Calculated properties

We ran DFT-PBE on an isolated sheet of MoS2 (biaxial in-plane strain ε = +1.6%) and found that its energy relative to the unstrained cell is 7.780 meV/atom and its mean in-plane stress, positive in tension is 2.572 N/m.

When gamma-Sn3N4 is calculated with GLLB-SC, the computed smallest direct gap is 1.020 eV. When Sn3N4 (Fd-3m) is measured, the band gap is 1.6 eV (powder, soft X-ray absorption and emission spectroscopy).

When delta2-MoN ([1-100] axis strained uniaxially by +2%) is calculated with DFT-PBE, the mean transverse strain is -0.484 %.

When NbTaGe4 (space group F222, orthorhombic) is calculated with DFT-r2SCAN, the volume is 16.2 Å³/atom.

When fluorite-type IrO2 is calculated with DFT-r2SCAN, the mean distance to the nearest neighbour is 2.134 Å, the lattice constant a is 4.927 Å and the shortest distance from Ir to another atom is 2.134 Å.

We ran BLYP on TiMg2GeO6 (space group R3, rhombohedral) (-0.5% (0001) biaxial strain) and found that its computed smallest direct gap is 3.207 eV.

When SnAl2Ga2O8 (space group C2/m, monoclinic) is calculated with DFT-PBEsol, the formation energy is -2.30 eV/atom.

When Mo2TaS3Se3 (space group P3m1, trigonal) is calculated with DFT (LDA), the density of states within about 0.2 eV of the Fermi level is 0.270 states/eV per atom.

When MoW6Ta (space group P2/m, monoclinic) (+1% (001) biaxial strain) is calculated with EAM (force field), the energy relative to the unstrained cell is 5.039 meV/atom and the mean in-plane stress, positive in tension is 4.958 GPa.

We ran LAK on PtSi (space group P2_13, cubic) and found that its density of states within about 0.2 eV of the Fermi level is 0.175 states/eV per atom.

We ran SevenNet-0 (machine-learned potential) on Hf3SiO8 (space group Immm, orthorhombic) ([010] axis strained uniaxially by -1.6%) and found that its volume is 11.4 Å³/atom.

We ran rev-vdW-DF2 on an isolated sheet of GeSb2Se4 (biaxial in-plane strain ε = -0.75%) and found that its computed band gap is 0.16 eV.